First-principles data

Within PET-OMAD-S (machine-learned potential), wurtzite BeO (at p = 3 GPa) is found to have an elastic constant C44 of 124.2 GPa, a Poisson's ratio (Hill) of 0.230, a longitudinal sound velocity v_l (polycrystalline) of 11.69 km/s, a S-wave velocity of the polycrystalline material of 6.927 km/s and a Debye characteristic temperature from elastic data of 1207 K. Experimentally, BeO (P63mc) at ambient pressure has a C44 of 147.7 GPa (single crystal, 300 K), a Poisson's ratio of 0.25 (ceramic, typical value), a longitudinal speed of sound of 11.44 km/s (ceramic, 99.9% pure, 0.6% porosity), a transverse speed of sound of 7.41 km/s (298 K) and a Debye temperature of 1200 K (calorimetric, from low-temperature specific heat).
Within PBEsol, PbTiS3 (P4mm) is found to have a lowest optical phonon frequency at Γ (imaginary shown as negative) of 28.36 cm⁻¹.
Within r²SCAN, δ′-NbN (P6₃/mmc) is found to have an elastic constant C13 of 163.9 GPa, an elastic constant C33 of 666.2 GPa, an elastic constant C44 of 210.2 GPa, an orientationally averaged unscreened plasma frequency of 3.097 eV, a Drude ħω_p (ab-plane component) of 2.899 eV and a Drude ħω_p (c-axis component) of 3.458 eV. When NbN (Fm-3m) is measured, the plasma energy is 9.15 eV (film, Drude-Lorentz fit to a published dielectric function) and the plasma energy is 8.89 eV (film, Drude-Lorentz fit to a published dielectric function).
In1 Na1 (Fd3̄m) (+2.4% biaxial strain parallel to (001), zero out-of-plane strain) was studied in MACE-MPA-0 (machine-learned potential), where its energy relative to the unstrained structure equals 3.828 meV per atom and its mean in-plane stress (negative in compression) equals 0.925 GPa.
Ga3 Rh1 (Pm3̄m) was studied in r²SCAN (remark: doubtful), where its ⟨v_F⟩ equals 4.720 10⁵ m/s.
Ca1 P2 Zn2 (P3̄m1) (at p = 5 GPa) was studied in PBEsol, where its relative change in volume ΔV/V_0 equals -5.715 %.
Within PBEsol, NaLiS (F-43m) is found to have a volume per atom of 19.4 Å³/atom.
hcp Hf (P6₃/mmc) was studied in PBEsol, where its volume per atom equals 21.6 Å³/atom. When it is measured, the volume is 22.38 Å³/atom (diffraction).
Within optB86b-vdW, Rh1 Ru3 (Pm3̄m) is found to have a mean density of states in a window of roughly ±0.4 eV centred on E_F of 1.056 states/eV per atom.
Within PBE, W2Nb (P-3m1) (on the lattice of W2Mo) is found to have a mean density of states in a window of roughly ±0.2 eV centred on E_F of 0.435 states/eV per atom and a ⟨v_F⟩ of 8.320 10⁵ m/s.
alpha-Mg was studied in PBEsol, where its electrical resistivity at 300 K equals 3.8 uOhm cm. Measurements on it find a resistivity of 4.45 μΩ cm (hcp, polycrystal, 293 K).
Within PET-OMat-S+D3(BJ) (machine-learned potential), GeSiC2 (P-6m2) (-1% uniaxial strain along [1-100]) is found to have an energy relative to the unstrained structure of 1.275 meV per atom and an applied uniaxial stress (σ > 0 for tension) of -3.559 GPa.
ordered Sc₀.₅In₀.₅N (R3m) (+0.75% uniaxial deformation along [112̄0]) was studied in PBE, where its energy relative to the unstrained structure equals 0.350 meV per atom and its applied uniaxial stress (σ > 0 for tension) equals 1.026 GPa.
ordered MgTe₀.₂₅Se₀.₇₅ (Cm) was studied in LDA, where its ΔH_mix relative to MgTe (P63mc) and MgSe (P63mc) equals 16.06 meV per atom.
ordered Ba₀.₃₇₅Sr₀.₆₂₅ (I4/mmm) was studied in PET-OMAD-S (machine-learned potential), where its compression modulus equals 10 GPa.
antifluorite Li₂Te (at p = 3 GPa) was studied in PBEsol, where its calculated lowest direct bandgap equals 3.503 eV.
B2 CoAl (under biaxial strain of +2.25% in the (111) plane) was studied in PBEsol, where its a equals 2.857 Å, its theoretical density equals 6.123 g/cc, its mean nearest-neighbor separation equals 2.422 Å, its min. Co–1NN distance equals 2.422 Å, its longest center-to-vertex distance in the Co coordination polyhedron equals 2.491 Å and its lattice strain perpendicular to the (111) planes equals -0.915 %. Experiment gives unstrained CoAl (CsCl type, Pm-3m) a = 2.85 Å. Experiment gives unstrained CoAl (Pm-3m) a density of 6.07 g/cm³ (pycnometric).
Within PBEsol, antiperovskite K₃OI (at p = 2 GPa) is found to have an average electron effective mass of 0.31 m_e.
orthorhombic SiS₂ (under biaxial strain of +2.4% in the (100) plane) was studied in PBE+D3(BJ), where its volume per atom equals 24.4 Å³/atom. When unstrained SiS2 (Ibam) is measured, the volume is 24.65 Å³/atom (diffraction).
Within r²SCAN, B2 ScCu (Pm-3m) is found to have an elastic constant C44 of 50.28 GPa, an orientationally averaged unscreened plasma frequency of 5.521 eV, a mean ρ_0 × λ over crystal directions of 9.455 10⁻¹⁶ Ω m², a Poisson's ratio (Hill) of 0.305, a longitudinal sound velocity v_l (polycrystalline) of 5.361 km/s and a S-wave velocity of the polycrystalline material of 2.838 km/s.
Ga2AlAs3 (I-4m2) was studied in LDA, where its calculated band gap equals 0.87 eV.
Within LAK, Lu1 N4 Ti3 (Pm3̄m) is found to have a mean density of states in a window of roughly ±0.4 eV centred on E_F of 0.374 states/eV per atom.
Within PBEsol, B2NAs (P-4m2) (-1.5% uniaxial strain along [110]) (remark: without LO-TO splitting) is found to have a highest optical phonon frequency at Γ of 840 cm⁻¹.
B4 Hf1 Ta1 (Pmmm) was studied in PBEsol, where its mean density of states in a window of roughly ±0.4 eV centred on E_F equals 0.227 states/eV per atom, its arithmetic mean of the Voigt and Reuss shear moduli equals 241.2 GPa, its E_Hill equals 567.7 GPa, its frequency of the highest optical mode at Γ in the computed cell equals 842.8 cm⁻¹, its ΔH_mix relative to HfB₂ (P6/mmm) and TaB₂ (P6/mmm) equals -9.375 meV per atom and its Poisson's ratio (Hill) equals 0.177.
Within PET-OMat-S (machine-learned potential), A15 Mo₃Ga is found to have a formation energy from the elements of -0.14 eV per atom. Measurements on it find a formation enthalpy of -66.4 kJ/mol (powder, high-temperature direct synthesis calorimetry).
hexagonal LaCl3 (P63/m) (-3% biaxial strain in the (0001) plane) was studied in HSE06, where its calculated lowest direct bandgap equals 5.936 eV. Measurements on unstrained LaCl3 (P63/m) find an optical gap of 6.53 eV (10 K, luminescence excitation spectrum).
zinc-blende GaP (F-43m) (at 0.5 GPa) was studied in RPBE+D3+SOC, where its calculated lowest direct bandgap equals 2.104 eV. Experimentally, GaP (F-43m) at ambient pressure has a smallest direct gap of 2.8 eV.
As1 B2 Sb1 (P4̄m2) (under biaxial strain of -2.25% in the (001) plane) was studied in LDA, where its volume per atom equals 14.7 Å³/atom.
Within PBE, BeHgZnTe3 (P3m1) is found to have an average electron effective mass of 0.06 m_e.
Within PBEsol, ordered In₀.₇₅Al₀.₂₅P (P4̄m2) (remark: without LO-TO splitting) is found to have a highest optical phonon frequency at Γ of 406 cm⁻¹.
Within PBEsol, Au1 In2 (Fm3̄m) (under uniaxial strain of +2% in the [110] direction, other dimensions fixed) is found to have a mean nearest-neighbor separation of 2.837 Å, a min. In–1NN distance of 2.837 Å and a longest center-to-vertex distance in the In coordination polyhedron of 2.859 Å.
Within PBE, Al1 Rh1 Ru1 W1 (P4mm) is found to have a mean density of states in a window of roughly ±0.2 eV centred on E_F of 0.611 states/eV per atom and a ⟨v_F⟩ of 5.107 10⁵ m/s.